Computed values

With PET-MAD-S 1.6 (machine-learned potential), we obtain for RbCsS (F-43m) a cell volume per atom of 42.3 Å³/atom. Calculations on trigonal VSi2C3 (P3m1, trigonal) with MS1 yield a cell volume per atom of 10.9 Å³/atom. Calculations on Ba2SiSe5 (Cm) with HSE06 yield a cell volume per atom of 31.0 Å³/atom. Calculations on tetragonal YSc2InN (P4/mmm, tetragonal) with r2SCAN yield a cell volume per atom of 19.3 Å³/atom. Calculations on rhombohedral Mg2SSe (R-3m, rhombohedral) ((0001)-plane biaxial strain: -2%) with r2SCAN yield a cell volume per atom of 18.4 Å³/atom. With r²SCAN+SOC, we obtain for rhombohedral NaHfS2 (R-3m, rhombohedral) a cell volume per atom of 19.3 Å³/atom. With HSE06, we obtain for Pt2AgGa (P4/mmm) a cell volume per atom of 15.4 Å³/atom. With PBE0-1/3, we obtain for orthorhombic Mg2NiO3 (Immm, orthorhombic) (-0.5% uniaxial deformation along [100]) a cell volume per atom of 9.1 Å³/atom. Calculations on Pb5CdSe3Te3 (P3m1) with PET-MAD-S 1.6 (machine-learned potential) yield a cell volume per atom of 31.0 Å³/atom. Experimentally, unstrained Ba3SrTa2O9 (P63/mmc) has a volume of 16.34 Å³/atom (diffraction). With r2SCAN, we obtain for trigonal Ba3SrTa2O9 (P-3m1, trigonal) ((10-10)-plane biaxial strain: -1.2%) a cell volume per atom of 15.3 Å³/atom. With PET-OMAD-S (machine-learned potential), we obtain for Y2LiSn (P4/mmm) a cell volume per atom of 24.4 Å³/atom. Calculations on tetragonal ZrPtAg (I4mm, tetragonal) with HISS yield a cell volume per atom of 18.0 Å³/atom. With PBEsol, we obtain for orthorhombic Y2ZrO5 (Cmcm, orthorhombic) a cell volume per atom of 13.8 Å³/atom. Calculations on CsLiTeBr6 (P312) with PET-OMAD-S (machine-learned potential) yield a cell volume per atom of 37.7 Å³/atom. With PET-OMat-S (machine-learned potential), we obtain for orthorhombic Ag3Y6Al2In (Immm, orthorhombic) a cell volume per atom of 24.8 Å³/atom. With PET-MAD-S 1.6 (machine-learned potential), we obtain for orthorhombic CaMg2S3 (Immm, orthorhombic) a cell volume per atom of 19.5 Å³/atom. With r²SCAN+SOC, we obtain for orthorhombic BaCaIr2Ge6 (Amm2, orthorhombic) (under 3 GPa) a cell volume per atom of 19.8 Å³/atom. Experiment gives CuO (C2/c) a volume of 10.13 Å³/atom (diffraction). Calculations on tetragonal CuO (P42/mmc, tetragonal) with PET-MAD-S 1.6 (machine-learned potential) yield a cell volume per atom of 10.7 Å³/atom. Calculations on tetragonal ZrTi5N6 (P4/mmm, tetragonal) with r²SCAN+SOC yield a cell volume per atom of 10.0 Å³/atom. With PET-MAD-S 1.6 (machine-learned potential), we obtain for trigonal Ta2Ti2CN (P-3m1, trigonal) a cell volume per atom of 13.1 Å³/atom. With PBEsol, we obtain for Ba2ZnSeO6 (Fm-3m) a cell volume per atom of 12.5 Å³/atom. Calculations on triclinic Lu5ScWO12 (P1, triclinic) with PET-OMAD-S (machine-learned potential) yield a cell volume per atom of 12.6 Å³/atom. With r2SCAN, we obtain for MgLaCu2 (P63/mmc) a cell volume per atom of 20.9 Å³/atom. Calculations on monoclinic B4As3P (Cm, monoclinic) with GFN1-xTB (tight binding) yield a cell volume per atom of 12.8 Å³/atom. Experimentally, AgAl (R-3m) has a volume of 17.18 Å³/atom (diffraction). Calculations on tetragonal AgAl (P42/mmc, tetragonal) with optPBE-vdW yield a cell volume per atom of 17.2 Å³/atom. In experiments on unstrained Sr3Ti2O7 (I4/mmm), the volume is 12.92 Å³/atom (diffraction). With PBEsol, we obtain for Ruddlesden–Popper Sr3Ti2O7 ((001)-plane biaxial strain: -1.6%) a cell volume per atom of 12.4 Å³/atom. With HSE06, we obtain for orthorhombic Mg3Y6Al2In (Immm, orthorhombic) a cell volume per atom of 25.4 Å³/atom. With MACE-MPA-0 (machine-learned potential), we obtain for tetragonal VNbCN (P4/nmm, tetragonal) (remark: doubtful: it relaxed to a cell whose proportions differ from the given one's by over 8%) a cell volume per atom of 10.5 Å³/atom. With PBEsol, we obtain for orthorhombic Pb2SeTe (Pmm2, orthorhombic) a cell volume per atom of 31.3 Å³/atom. Calculations on hexagonal Mo3Rh2Ni (P-6m2, hexagonal) with SevenNet-0 (machine-learned potential) yield a cell volume per atom of 14.5 Å³/atom. With PBEsol0, we obtain for tetragonal Ga4GeAs2Se (I-42m, tetragonal) a cell volume per atom of 22.6 Å³/atom. With rMS-RPBEl, we obtain for orthorhombic Ag4Zn2InGa (Cmmm, orthorhombic) (+1.5% uniaxial deformation along [001]) (remark: doubtful: it relaxed to a cell whose proportions differ from the given one's by over 8%) a cell volume per atom of 17.0 Å³/atom.